According to GGA-PBE, monoclinic Ge6Si in C2/m has a lattice constant a of 7.001 Å, a lattice constant b of 4.041 Å and a lattice constant c of 23.18 Å. At the r²SCAN level, GaP in C2/m shows a lattice constant a of 6.652 Å, a lattice constant b of 3.841 Å, a lattice constant c of 6.744 Å, a density of 4.110 g/cm³, a mean distance to the nearest neighbour of 2.288 Å and a mean distance from P to its 4 nearest neighbours of 2.333 Å. Experiment gives GaP (cubic -43m, F-43m) a density of 4130 kg/m³. According to GGA-PBEsol, Ti substituting for W in WN in P63mc (5.56% Ti) has a lattice constant a of 2.909 Å, a lattice constant c of 6.343 Å, a mean distance from the doped site to its 4 nearest neighbours of 2.018 Å and a change in volume per atom of 0.215 %. At the GGA-PBEsol level, Ni3Pb2Se2 shandite shows a lattice constant a of 5.573 Å and a lattice constant c of 14.23 Å. As measured, Ni3Pb2Se2 (R-3m) has a = 5.617, c = 14.286 Å (diffraction). According to GGA-PBEsol, N(O) in cuprite Cu2O (with 6.25% nitrogen) has a lattice constant a of 4.221 Å, a mean distance from the doped site to its 4 nearest neighbours of 1.795 Å and a change in volume per atom of -0.122 %. According to GGA-PBEsol, rhombohedral Co3PdSi4 in R3 has a lattice constant a of 6.324 Å, a lattice constant c of 7.874 Å, a density of 7.224 g/cm³, a mean distance to the nearest neighbour of 2.331 Å and a mean distance from Pd to its 13 nearest neighbours of 2.596 Å. According to r²SCAN, Ga(Pb) in monoclinic PbSiSn2 in P2_1/m (substituted fraction x = 1/8) has a lattice constant a of 7.820 Å, a lattice constant b of 4.427 Å, a lattice constant c of 7.832 Å, a mean distance from the doped site to its 4 nearest neighbours of 2.610 Å and a change in volume per atom of -2.066 %. At the GGA-PBE level, CuAu-ordered GaInSb2 shows a lattice constant a of 4.539 Å and a lattice constant c of 6.443 Å. At the GGA-PBE level, tetragonal BaCrO2 in P4/mmm shows a lattice constant a of 4.002 Å and a lattice constant c of 3.933 Å. According to GGA-PBE, Ga(Si) in orthorhombic LiN3Si2 in Cmc2_1 (substituted fraction x = 1/12) has a lattice constant a of 9.316 Å, a lattice constant b of 5.364 Å, a lattice constant c of 4.842 Å, a mean distance from the doped site to its 4 nearest neighbours of 1.914 Å and a change in volume per atom of 1.917 %. According to GGA-PBEsol, As substituting for Ge in SiGe in R-3m (under -1% of biaxial strain in the (0001) plane ({111} on the underlying cubic axes), 1 in 14) has a lattice constant a of 3.893 Å, a lattice constant c of 19.36 Å, a mean distance from the doped site to its 4 nearest neighbours of 2.447 Å and a change in volume per atom of 0.288 %. At the GGA-PBEsol level, rhombohedral CHf2N in R-3m shows a lattice constant a of 3.218 Å and a lattice constant c of 15.78 Å. According to r²SCAN, AlNbO4 in Pbcn has a lattice constant a of 4.478 Å, a lattice constant b of 11.30 Å and a lattice constant c of 4.760 Å. According to r²SCAN, Ga(Si) in cubic MoSi in P2_13 (with 12.5% gallium) has a lattice constant a of 4.879 Å, a mean distance from the doped site to its 13 nearest neighbours of 2.814 Å and a change in volume per atom of 1.160 %. According to GGA-PBEsol, Cu2InScO4 in P-3m1 has a lattice constant a of 3.255 Å, a lattice constant c of 11.44 Å, a density of 5.547 g/cm³, a mean distance to the nearest neighbour of 1.900 Å and a mean distance from Sc to its 6 nearest neighbours of 2.125 Å. According to r²SCAN, vanadium replacing Zr in orthorhombic C4Hf3Zr in Pmmm (substituted fraction x = 1/4) has a lattice constant a of 3.272 Å, a lattice constant b of 4.626 Å, a lattice constant c of 6.544 Å, a mean distance from the doped site to its 6 nearest neighbours of 2.244 Å and a change in volume per atom of -1.998 %.